DFT results

Within PBEsol, LiPTe₄Zn (I-4, tetragonal) is found to have a ΔE_f of -0.18 eV per atom. Within PBE, Al₂MgS₂Se₂ (I4₁md, tetragonal) (remark: doubtful: it includes the strain energy of another functional's geometry) is found to have a ΔE_f of -1.10 eV per atom. B₃Ga₃N₄P₂ (P3m1, trigonal) was studied in rSCAN (remark: doubtful: it includes the strain energy of another functional's geometry), where its ΔE_f equals 0.17 eV per atom. beta-silicon nitride (started as P63/m) was studied in PBE (remark: doubtful), where its ΔE_f equals -1.01 eV per atom. Experiment gives Si3N4 (P63/m) a formation enthalpy of -828 kJ/mol (powder, 298.15 K, fluorine combustion calorimetry). Hf4Al2CO (P-3m1) was studied in SCAN (remark: doubtful: it includes the strain energy of another functional's geometry), where its ΔE_f equals -1.11 eV per atom. Within PET-OMat-S (machine-learned potential), HfSi₄TiW₂ (Pm, monoclinic) is found to have a ΔE_f of -0.37 eV per atom. MoReSe₄ (P-6m2, hexagonal) was studied in LDA (remark: doubtful: it includes the strain energy of another functional's geometry), where its ΔE_f equals -0.42 eV per atom. AlGaPd₈Y₂ (Cmmm, orthorhombic) was studied in PET-OMat-S (machine-learned potential), where its ΔE_f equals -0.81 eV per atom.